HSE06 gives BaFe2P2O8 (space group No. 152) a maximum magnitude of the atomic-sphere moment μ(Fe) of 3.31 Bohr magnetons. Measurements on BaFe2P2O8 (R-3) find an ordered moment of 5 μB (for Fe, powder neutron diffraction).